IrUSi2 (Immm, No. 71); PET-OMat-S (machine-learned potential); lowest optical phonon at the zone centre (negative if imaginary) 36.09 cm⁻¹
W4Se5Te3 (Cm, No. 8), under uniaxial strain of +3.6% in the [010] direction; HSE06@PBE; calculated band gap 1.18 eV
OsPbF6 (R-3m, No. 166); HSE; largest spin moment on one atom 1.239 μB
beta-krypton(II) fluoride (P42/mnm, No. 136), under an applied pressure of 1 GPa; r²SCAN+D3(BJ); volume 18.5 Å³ per atom
YC (Cmcm); r²SCAN; density of states within about 0.2 eV of the Fermi level 0.432 states/eV per atom; mean Fermi velocity 4.921 10⁵ m/s
CdPb2Br6 (P-31m, No. 162); r²SCAN+rVV10; volume 33.5 Å³ per atom
C4H6N2Te2Si (Pmmn, No. 59), under an applied pressure of 1 GPa; DFT-LDA; calculated smallest direct gap 2.473 eV
manganese monoselenide (P63mc, No. 186); HSE (remark: not the ground state); density 4.197 g/cm³; mean distance to the nearest neighbour 2.580 Å; lattice constant a 4.233 Å; lattice constant c 6.828 Å; mean distance from the Mn site to its 4 nearest neighbours 2.582 Å [expt.: a = 4.12, c = 6.72 Å (diffraction); MnSe (Fm-3m): density 5.55 g/cm³ (288 K)]
FeLi4P2 (Immm, No. 71); vdW-DF2; net magnetic moment 0.36 μB per atom
GaTi3C (Pm-3m, No. 221); PBEsol+SOC; density of states within about 0.2 eV of the Fermi level 0.625 states/eV per atom
AlNiPdHf (F-43m, No. 216), in the HfPdAuAl lattice; HSE; net magnetic moment 0.10 μB per atom
Mn2GaLiO6 (R3, No. 146), alternating spin-up and spin-down (0001) planes; SCAN; largest spin moment on one atom 2.649 μB
In4S2SeTe3 (Imm2, No. 44), in the Sb4S2SeTe3 lattice; BEEF-vdW; density of states within about 0.2 eV of the Fermi level 0.596 states/eV per atom
BiCu2Mg2Sb (P-4m2, No. 115); r²SCAN; density 6.814 g/cm³; mean distance to the nearest neighbour 2.703 Å; lattice constant a 4.435 Å; lattice constant c 12.55 Å; mean distance from the Mg site to its 4 nearest neighbours 2.717 Å
CrCdTlF6 (P312, No. 149); HSE; largest spin moment on one atom 2.867 μB
Ge7Si (P-4m2, No. 115), under uniaxial strain of -1% in the [100] direction; PET-OMAD-S (machine-learned potential) (remark: without LO-TO splitting); highest zone-center phonon frequency 384 cm⁻¹
In2Ga2PSb3 (R-3m); r²SCAN+D3(BJ)-ATM; volume 23.7 Å³ per atom
Al4Co3 (I4/mmm, No. 139); SevenNet-l3i5 (machine-learned potential); bulk modulus 171 GPa
TaNb2Ni2Al7 (Cm), +1.5% uniaxial strain along [010]; PET-OMat-S (machine-learned potential); volume 15.4 Å³ per atom
Mo6Ta5Nb (Immm, No. 71), under an applied pressure of 9 GPa; r²SCAN; longest distance from Nb to its first shell of neighbours 2.750 Å; change in volume -3.495 %
holmium monoselenide (I4/mmm, No. 139), under uniaxial strain of +2% in the [100] direction; GAM; net magnetic moment 0.00 μB per atom
Zn3BeSeTe3 (Amm2, No. 38); MACE-MPA-0+D3(BJ) (machine-learned potential); lowest optical phonon at the zone centre (negative if imaginary) 40.72 cm⁻¹
HgPb5S3Te3 (P3m1, No. 156); WC; volume 28.3 Å³ per atom
AuPd3Ta4 (Pm, No. 6); r²SCAN+D3(BJ)-ATM; volume 16.7 Å³ per atom
GaHg2CsTe4 (I222, No. 23); PET-OMat-S (machine-learned potential); formation energy -0.44 eV per atom
TlHBr2 (I4/mcm); HSE; lattice constant a 7.495 Å; lattice constant c 8.375 Å; density 5.156 g/cm³; mean distance to the nearest neighbour 2.151 Å
B5PAs4 (R3m, No. 160); SevenNet-l3i5 (machine-learned potential); volume 13.6 Å³ per atom
PbSrCu2Lu2S6 (Amm2, No. 38); GGA-PBEsol; hole mass (harmonic mean over directions) 1.150 m_e
MnRb3H6 (Fm-3m, No. 225); HSEsol; largest spin moment on one atom 2.265 μB
CrAu3 (I4/mmm); r²SCAN; density of states within about 0.4 eV of the Fermi level 0.269 states/eV per atom; shear modulus (Hill average) 42.02 GPa; Young's modulus (Hill average) 114.8 GPa; largest spin moment on one atom 3.926 μB; orbital moment of the most magnetic element -0.042 μB; Poisson's ratio (Hill average) 0.365
BaCo2O3 (Cmmm); PET-OMat-S (machine-learned potential); lowest optical phonon at the zone centre (negative if imaginary) 53.13 cm⁻¹
CaBa3O4 (Cmmm, No. 65); MACE-MPA-0 (machine-learned potential); volume 19.9 Å³ per atom